Simulation summary

Calculations on PbHgSe<sub>2</sub> (No. 38) with r²SCAN+rVV10 yield a unit-cell edge length a of 4.319 Å, a b of 4.050 Å, a c of 12.03 Å, a mass per unit volume of 8.929 g cm⁻³, a ⟨d<sub>NN</sub>⟩ of 2.845 Å and a minimum distance from Se to its nearest neighbors of 2.726 Å.

Calculations on AlAsSSe<sub>3</sub> (No. 1) with hybrid DFT (HSE06) yield a unit-cell edge length a of 5.911 Å, a b of 6.019 Å, a c of 6.226 Å, a mass per unit volume of 3.719 g cm⁻³, a ⟨d<sub>NN</sub>⟩ of 2.273 Å and a minimum distance from As to its nearest neighbors of 2.190 Å.

With DFT (r2SCAN), we obtain for Hg<sub>3</sub>Zn<sub>5</sub>S<sub>5</sub>Se<sub>3</sub> (No. 156) ((0001) plane strained biaxially by +0.5%) a unit-cell edge length a of 4.011 Å, a c of 26.61 Å, a mass per unit volume of 5.938 g cm⁻³, a ⟨d<sub>NN</sub>⟩ of 2.420 Å, a minimum distance from Zn to its nearest neighbors of 2.322 Å and a first-shell Zn bond distance (max.) of 2.463 Å.

Calculations on TaV<sub>5</sub>Rh<sub>2</sub> (No. 115) with DFT (r2SCAN) yield a unit-cell edge length a of 4.807 Å, a c of 4.872 Å, a mass per unit volume of 9.461 g cm⁻³, a ⟨d<sub>NN</sub>⟩ of 2.475 Å, a minimum distance from Rh to its nearest neighbors of 2.684 Å and a first-shell Rh bond distance (max.) of 2.755 Å.

Calculations on moganite (silica) (No. 15) with DFT (r2SCAN) yield a unit-cell edge length a of 13.81 Å, a b of 4.858 Å, a c of 8.723 Å, a mass per unit volume of 2.629 g cm⁻³, a ⟨d<sub>NN</sub>⟩ of 1.612 Å and a β (conventional cell) of 128.9 deg. When SiO2 (amorphous, fused quartz fiber) is measured, the density is 2.2 g/cm³.

Calculations on In<sub>5</sub>BP<sub>6</sub> (No. 12) with DFT (PBEsol) yield a unit-cell edge length a of 19.33 Å, a b of 3.776 Å, a c of 6.691 Å, a mass per unit volume of 5.555 g cm⁻³, a ⟨d<sub>NN</sub>⟩ of 2.450 Å and a β (conventional cell) of 109.4 deg.

With r²SCAN+rVV10, we obtain for Hf<sub>4</sub>TiSe<sub>5</sub>Te<sub>5</sub> (No. 156) a unit-cell edge length a of 3.816 Å, a c of 32.53 Å, a mass per unit volume of 7.264 g cm⁻³, a ⟨d<sub>NN</sub>⟩ of 2.730 Å, a minimum distance from Se to its nearest neighbors of 2.571 Å and a first-shell Se bond distance (max.) of 2.682 Å.

With DFT (PBEsol), we obtain for CoFe<sub>6</sub> (No. 166) a unit-cell edge length a of 2.405 Å, a c of 41.27 Å, a mass per unit volume of 9.495 g cm⁻³ and a ⟨d<sub>NN</sub>⟩ of 2.396 Å.

With r²SCAN+D3(BJ), we obtain for C<sub>4</sub>H<sub>3</sub>BrN<sub>2</sub> (No. 14) (at a pressure of 2 GPa) a unit-cell edge length a of 5.971 Å, a b of 12.05 Å, a c of 6.615 Å, a mass per unit volume of 2.444 g cm⁻³, a ⟨d<sub>NN</sub>⟩ of 1.243 Å and a minimum distance from H to its nearest neighbors of 1.082 Å. In experiments on C4H3BrN2 (P21/c), a = 6.137 Å (single crystal, 193 K, single-crystal X-ray diffraction, on the paper's own axes).

With HSE06+D3, we obtain for C<sub>2</sub>H<sub>9</sub>N<sub>4</sub>O<sub>4</sub>P (No. 9) a unit-cell edge length a of 6.576 Å, a b of 6.709 Å, a c of 16.33 Å, a mass per unit volume of 1.706 g cm⁻³, a ⟨d<sub>NN</sub>⟩ of 1.140 Å and a β (conventional cell) of 95.90 deg. In the lab, it shows a = 6.683, b = 6.753, c = 16.243 Å (single crystal, 80 K, single-crystal X-ray diffraction, on the paper's own axes).

With DFT (r2SCAN), we obtain for La4PtSe3 (Cmmm) (-0.5% uniaxial strain along [010]) a unit-cell edge length a of 8.727 Å, a b of 12.35 Å, a c of 4.240 Å, a mass per unit volume of 7.179 g cm⁻³, a ⟨d<sub>NN</sub>⟩ of 3.007 Å and a minimum distance from Se to its nearest neighbors of 3.042 Å.

Calculations on RhAgF<sub>6</sub> (No. 148) with DFT (r2SCAN) yield a unit-cell edge length a of 5.019 Å, a mass per unit volume of 5.111 g cm⁻³ and a ⟨d<sub>NN</sub>⟩ of 1.949 Å.